DFT results

| Formula | Space group | Case | Functional | Remark | Result | lab value |
|---|---|---|---|---|---|---|
| Hf3CN2 | Immm | - | PET-OMat-S (machine-learned potential) | without LO-TO splitting | highest-frequency Γ mode without LO–TO splitting 603 1/cm | - |
| indium (In) | P63/mmc, #194 | - | PBE+SOC | - | DOS within ~0.2 eV of EF 0.482 states/eV per atom; average electron speed at the Fermi level 11.31 10⁵ m/s | - |
| ordered Sn0.5Ge0.5O2 | Cmmm, #65 | - | rVV10 | - | calculated band gap 0.4 eV | - |
| InGaAlSb3 | Imm2 | +1.5% shear strain between [010] and [100] | PET-OMat-S (machine-learned potential) | - | lowest optical phonon frequency at Γ (imaginary shown as negative) 43.35 1/cm | - |
| NiAs-type chromium monotelluride | P63/mmc, #194 | -1% uniaxial strain along [11-20] | GGA-PBEsol | - | DOS within ~0.2 eV of EF 0.726 states/eV per atom; average electron speed at the Fermi level 3.733 10⁵ m/s; spin polarization near EF 42.22 %; maximum local spin moment 3.183 μB; strain energy 0.486 meV/atom; σ_uniaxial (tensile > 0) -0.794 GPa | unstrained CrTe (NiAs type, P63/mmc): ordered moment 2.45 μB (for Cr) |
| TiZrSn2O6 | I4mm, #107 | - | MS2 | doubtful: it includes the strain energy of another functional's geometry | enthalpy of formation -2.5 eV per atom | - |
| Heusler Co2MnSi | Fm-3m, #225 | - | r²SCAN | - | volume per atom 11 Å^3/atom | volume 11.09 Å³/atom (diffraction) |
| Pd2GeSi | C222 | - | LDA | doubtful: it includes the strain energy of another functional's geometry | enthalpy of formation -0.3 eV per atom | - |
| NbW3Se8 | Pmm2 | -3% biaxial strain in the (010) plane | PBE+D3(BJ) | - | volume per atom 19 Å^3/atom | - |
| ordered Sc0.5Al0.5N | C2/m, #12 | -0.8% biaxial strain in the (010) plane | GGA-PBEsol | - | lowest optical phonon frequency at Γ (imaginary shown as negative) 234.8 1/cm; mean electronic dielectric constant ε∞ 8.077 | - |
| VHfN2 | P4/mmm, #123 | - | GGA-PBEsol | - | lowest optical phonon frequency at Γ (imaginary shown as negative) 145.4 1/cm | - |
| Sn4Fe6HoGe2 | P6/mmm, #191 | - | GGA-PBE | - | a-axis lattice constant 5.290 angstrom; unit-cell edge length c 8.730 angstrom | - |
| ordered Ga1.5Al0.5O3 | Cm, #8 | at 2 GPa | GGA-PBE | - | a-axis lattice constant 12.31 angstrom; cell parameter along the b axis 3.046 angstrom; unit-cell edge length c 5.806 angstrom; density ρ 5.211 g/cc; average distance from each atom to its closest neighbor 1.847 angstrom; minimum distance from Al to its nearest neighbors 1.786 angstrom | - |
| AgI | F-43m | - | GGA-PBEsol | doubtful | mean electronic dielectric constant ε∞ 5.550 | electronic permittivity 4.9 (zincblende) |
| NiCo2Fe | C2/m, #12 | - | EAM (force field) | - | incompressibility 163 GPa | - |
| YAlPAs | R3m | on the lattice of InAlPAs | GGA-PBE | - | calculated band gap 1.6 eV | - |
| SnAsSe3 | - | sheet, +4.8% uniaxial strain in its plane, at right angles to a shortest lattice vector, other dimensions held | r²SCAN | - | electron affinity 4.7 eV | - |
| Zn3CaO4 | Amm2, #38 | - | rSCAN | - | me* 0.26 m_e | - |
| RbKAl2H8 | Cmmm | - | LDA | - | me* 0.53 m_e | - |
| CuNaH2S2 | Pccm, #49 | -1% biaxial strain in the (010) plane | r²SCAN | - | a-axis lattice constant 4.639 angstrom; cell parameter along the b axis 6.612 angstrom; unit-cell edge length c 6.314 angstrom; density ρ 2.618 g/cc; average distance from each atom to its closest neighbor 1.758 angstrom; minimum distance from S to its nearest neighbors 1.353 angstrom | - |
| ordered Zn0.5Cd0.5O | P4/mmm, #123 | - | GGA-PBEsol | - | a-axis lattice constant 3.205 angstrom; unit-cell edge length c 4.518 angstrom; density ρ 7.505 g/cc; average distance from each atom to its closest neighbor 2.259 angstrom; minimum distance from O to its nearest neighbors 2.259 angstrom; distance from O to its farthest first-shell neighbor 2.267 angstrom | - |
| ordered ZnS0.5Se0.5 | - | isolated sheet | GGA-PBEsol | - | average distance from each atom to its closest neighbor 2.454 angstrom; vertical distance between the top and bottom atoms 2.978 angstrom; a-axis lattice constant 3.530 angstrom; average distance from the Zn site to the atoms in its nearest-neighbour shell 2.508 angstrom | - |
| AlAg | P-6m2, #187 | +0.8% biaxial strain in the (0001) plane | PW91 | - | volume per atom 17 Å^3/atom | unstrained AlAg (R-3m): volume 17.18 Å³/atom (diffraction) |
| CoAgSi2 | Pmn21 | - | MACE-MPA-0 (machine-learned potential) | - | volume per atom 14 Å^3/atom | - |